First-principles data

[RPBE] Hf2TaNbC4(110) slab [P4/mmm], 4.6 Å film: workfunction = 2.9 eV
[DFT (LDA)] FeBr3 [R-3], sheet, 2 layers: largest local magnetic moment (spin contribution) = 3.655 μ_B
[DFT-PBEsol] GdN [Fm-3m], (110) surface, 10.4 Å film: largest local magnetic moment (spin contribution) = 6.811 μ_B
[WC] 3C-SiC [F-43m]: isotropic shear modulus μ (Hill approximation) = 188.5 GPa, E_Hill = 438.7 GPa, mixing enthalpy (reference states: C and Si, both in space group Fd-3m) = -258.9 meV atom⁻¹, Voigt-Reuss-Hill Poisson ratio ν_VRH = 0.163, longitudinal sound velocity vl (polycrystalline) = 12.16 km s⁻¹, polycrystalline shear wave velocity = 7.711 km s⁻¹ [observed: shear modulus = 192 GPa (zinc blende (3C, beta), quoted earlier experiment), Young's modulus = 430 GPa (β, cubic), Poisson's ratio = 0.181 (cubic, polycrystal, 293 K), longitudinal speed of sound = 11.2 km/s (cubic); SiC (P63mc): transverse speed of sound = 7.64 km/s (ceramic, pressureless sintered Enhanced Hexoloy, residual porosity, density 3.156 g/cm3, ultrasonic)]
[DFT-PBEsol] Ti2SiGe(010) slab [P-6m2], 5.2 Å film: workfunction = 3.9 eV
[PET-OMat-S (machine-learned potential)] Si3Ge5 [P-43m]: polycrystalline shear wave velocity = 3.496 km s⁻¹, θD^el = 407.9 K
[DFT (LDA)] TiTa3Mo4 [Cmm2]: electronic DOS in a window of about ±0.4 eV centered on the Fermi energy = 0.873 states/eV per atom
[DFT-PBEsol] TiMnZnPb(110) slab [Pmm2], 9.4 Å film (remark: doubtful): average nearest-neighbor distance ⟨dNN⟩ = 2.667 angstrom, slab thickness d between the centres of the outermost atoms = 8.061 angstrom, separation of the closest pair of atoms = 2.511 angstrom
[DFT-PBE] TiNiSi [P4/nmm]: lattice parameter a = 3.608 angstrom, lattice parameter c = 6.207 angstrom, crystallographic density Dx = 5.533 g/cm3, average nearest-neighbor distance ⟨dNN⟩ = 2.436 angstrom, separation of the closest pair of atoms = 2.356 angstrom
[DFT (r2SCAN)] TiNbC2 [R-3m], neutral titanium-on-niobium antisite defect, 28-atom cell: average outward displacement of the defect's nearest neighbors = -0.022 angstrom, maximum change in position of a host atom = 0.022 angstrom
[DFT-PBE] Pb3STe2 [I4/mmm], (100) surface, 6.7 Å film: workfunction = 4.3 eV
[MACE-MPA-0 (machine-learned potential)] LaTeO [Cmce]: isotropic shear modulus μ (Hill approximation) = 22.41 GPa, E_Hill = 60.05 GPa, Γ-point frequency of the computational cell's topmost phonon branch = 407.2 cm-1, Voigt-Reuss-Hill Poisson ratio ν_VRH = 0.340, longitudinal sound velocity vl (polycrystalline) = 3.713 km s⁻¹, polycrystalline shear wave velocity = 1.828 km s⁻¹